First-principles data

- simple hexagonal silicon (space group #191), relaxed from P6/mmm: HSE06 volume 14.7 Å³/atom [observed: Si (Fd-3m): volume 20.02 Å³/atom (diffraction)]
- GaMg₄Sn₅ (space group #123), +1% [110] uniaxial strain: PET-OMAD-S (machine-learned potential) volume 22.9 Å³/atom
- 1T-molybdenum disulfide, external pressure of 2 GPa: HSE06+D3(BJ) volume 15.8 Å³/atom [observed: MoS2 (R3m) at ambient pressure: volume 17.73 Å³/atom (diffraction)]
- Ge₃Si₁₀Sn (space group #160): r2SCAN volume 21.5 Å³/atom